Experiment gives Au1 Rb1 Te1 (P63/mmc) a volume of 32.81 Å³/atom (diffraction). At the r²SCAN+rVV10 level, orthorhombic Au1 Rb1 Te1 in Pnma shows a volume per atom of 35.7 Å³ per atom.

At the r²SCAN+rVV10 level, rhombohedral Br6 La1 Tl1 in R3 shows an E_exf per unit area of 10.8 meV/Å².

At the PBE level, monoclinic LiOH·2H₂O in Pm shows a theoretical bandgap of 4.66 eV.

According to r²SCAN+U, orthorhombic Br1 Cl1 Co1 in Pmn2₁ has a volume per atom of 22.4 Å³ per atom.

According to r2SCAN, cubic Li3 Rh1 in Fm-3m has a magnetic moment per atom of 0.00 Bohr magnetons per atom.

At the r2SCAN level, Ca3CoNi7Cu in R3m shows a largest atomic magnetic moment of 1.76 Bohr magnetons, a magnetization of 0.25 T, a modulus of the electron spin polarization P(EF) of 43 % and a ferromagnetic stabilization energy relative to the lowest competing magnetic order of 49 meV per magnetic atom.

According to r2SCAN, trigonal Pb1 Se1 Te3 Zr5 in P3m1 has an enthalpy of formation of -0.92 eV/atom.

According to r2SCAN, orthorhombic B1 Hf3 N1 in Cmcm has a volume per atom of 14.3 Å³ per atom.

At the r2SCAN level, tetragonal F1 K2 Nb1 O3 in I4mm shows a magnetic moment per atom of 0.00 Bohr magnetons per atom.

According to r²SCAN+rVV10, Rb2SnI6 in Fm-3m has a G of 7 GPa and an elastic modulus of 18 GPa.

At the r2SCAN level, Ba2PtO2 in I4/mmm shows a clamped-ion permittivity ε∞ computed with the r2SCAN functional of 6.81.

According to PBE, LuCo2Si2 in I4/mmm has an enthalpy of formation of -0.81 eV/atom.

According to r²SCAN+U, monoclinic Fe1 La2 Mg1 O6 in P2₁/c has an enthalpy of formation of -2.99 eV/atom.

At the r2SCAN level, rhombohedral C2 Nb1 Ti1 (01-18) in R-3m shows a surface energy γ of 1.60 J/m2.

According to r²SCAN+rVV10, tetragonal I2 O1 Ti2 in I4/mmm has a density of 5.09 g/cm³, an energy above the convex hull of competing phases of 167 meV/atom, a cohesive energy of 4.65 eV/atom and a total density of states (TDOS) at EF of 0.28 per eV per atom.

According to HSE06, monoclinic ordered Hf₀.₅Zr₀.₅I₂ in P2₁/m has a theoretical bandgap of 0.67 eV.